Calculated properties

## ordered W0.25Mo0.75Te2 [Pmm2]
HSE06@PBE results
calculated band gap E_g: 1.12 eV

## CuNi [P-6m2]
DFT-r2SCAN results
calculated band gap E_g: 0.00 eV

## alpha-BeCl2 [Ibam], +2% biaxial strain in the (100) plane, other dimensions held
DFT-HSE06 results
calculated band gap E_g: 7.91 eV

## TiTaCo3Al3 [Pmm2]
DFT (LDA) results
calculated band gap E_g: 0.00 eV

## spinel manganese gallate
DFT-HSE06 results
calculated band gap E_g: 3.13 eV

## CoNiCu [Imm2], +3% biaxial strain in the (100) plane
DFT-r2SCAN results
calculated band gap E_g: 0.00 eV

## Cs2LiSbCl6 [P4/mmm], on the lattice of Cs2LiSbBr6
revTPSS results
calculated band gap E_g: 0.77 eV

## SrCu2O3 [Cmmm], -3.6% biaxial strain in the (010) plane, other dimensions held
DFT-PBEsol results
calculated band gap E_g: 0.00 eV

## B4 magnesium oxide, at 4.5 GPa
HSE06@PBE results
calculated band gap E_g: 5.19 eV
lab value: MgO (phase not stated) at ambient pressure: band gap 7.8 eV (bulk value, approximate)

## MgZn5O6 [P-4m2], -1.5% uniaxial strain along [100]
PBE+D3 results
calculated band gap E_g: 0.91 eV

## cubic perovskite cesium strontium fluoride, on the lattice of CsHgF3
HSE06@PBE results
calculated band gap E_g: 8.67 eV

## ScPb2NbO6 [Amm2]
r2SCAN0 results
calculated band gap E_g: 4.90 eV
lab value: ScPb2NbO6 (alloy, Pm-3m): band gap 3.2 eV (optical absorption edge)

## NbTaCSi [R3m]
vdW-DF results
calculated band gap E_g: 0.00 eV

## ordered Ga1.5Al0.5O3 [Cm], at 2.5 GPa
HSE06@PBE results
calculated band gap E_g: 4.28 eV
lab value: Ga1.5Al0.5O3 (alloy, monoclinic beta, C2/m): band gap 5.15 eV (film, XPS energy loss onset)

## 1T-hafnium diselenide [P-3m1]
GW (G₀W₀@LDA) results
calculated band gap E_g: 0.71 eV
lab value: band gap 1.13 eV (CdI2 type, indirect, optical absorption)

## InGaAlP3 [Cm], -0.75% biaxial strain in the (100) plane
DFT-PBE results
calculated band gap E_g: 1.49 eV